MACE-MPA-0 (machine-learned potential) run on tetragonal perovskite SrHfO₃ finished: volume = 13.9 Å³ per atom
GGA-PBEsol run on tetragonal ScSbO₄ (I4₁/amd, No. 141) finished: electron effective mass = 0.36 electron masses
LDA run on trigonal Si₂GeSn (P3m1, No. 156), +2.25% [112̄0] uniaxial strain finished: energy relative to the unstrained cell = 4.398 meV/atom, uniaxial stress, positive in tension = 2.579 GPa
r2SCAN+D3(BJ)-ATM run on B6N5P (Cm) finished: electron effective mass = 0.44 electron masses
GGA-PBE run on rhombohedral InGaO₃ (R3c, No. 161), 100% unlike-species pairs, R3 ordering finished: volume = 11.5 Å³ per atom; vs lab value: InGaO3 (P63/mmc): volume = 11.42 Å³/atom (diffraction)
GGA-PBEsol run on tetragonal Na₄Ag₄SeSTe₂ (I4mm, No. 107), (001) plane strained biaxially by +1.2% finished: energy relative to the unstrained cell = 0.919 meV/atom, mean in-plane stress, positive in tension = 0.623 GPa
GGA-PBE run on monoclinic Sc₂InAlN₄ (P2/m, No. 10), (010) plane strained biaxially by -1% finished: volume = 11.0 Å³ per atom
PBE+U run on orthorhombic EuPtGe₂ (Immm, No. 71) finished: magnetic moment = 1.76 μB per atom
PBE+D3(BJ) run on trigonal MoTiS₄ (P3̄m1, No. 164), (0001) plane strained biaxially by -1.5% finished: strain normal to the (0001) plane = 0.517 %
GGA-PBE run on IrCo (R-3m), +0.8% uniaxial strain along [11-20] (remark: not the ground state) finished: magnetic moment = 0.85 μB per atom
MACE-MPA-0 (machine-learned potential) run on rhombohedral Mn₃Co₃Ga₂ (R3̄m, No. 166), (0001) plane strained biaxially by -1.2% finished: energy relative to the unstrained cell = 3.664 meV/atom, mean in-plane stress, positive in tension = -4.024 GPa
PBE0@PBE run on wurtz-stannite Li₂CdSnS₄, (001) plane strained biaxially by +3.6% finished: calculated smallest direct gap = 3.389 eV; vs lab value: unstrained Li2CdSnS4 (Pmn21): band gap = 3.26 eV (powder, diffuse reflectance)